bcc molybdenum; WC; near-Fermi-level density of states (DOS, window half-width ≈ 0.4 eV) 0.635 states/eV per atom
Li3AgBr4 [Pm-3m]; r2SCAN+D3(BJ) (remark: doubtful); harmonic average of the effective mass of holes over crystal directions 0.485 m₀
Sr<sub>2</sub>TeS [P4/mmm, no. 123]; PET-OMAD-S (machine-learned potential); transverse wave speed c<sub>T</sub> in a polycrystalline solid 2.443 km/s; θ<sub>D</sub> from the mean sound velocity 255.7 K
InPS<sub>4</sub> [I-4, no. 82]; HSE06@PBE; theoretical minimum vertical band gap 3.545 eV; vs lab value: band gap = 3.44 eV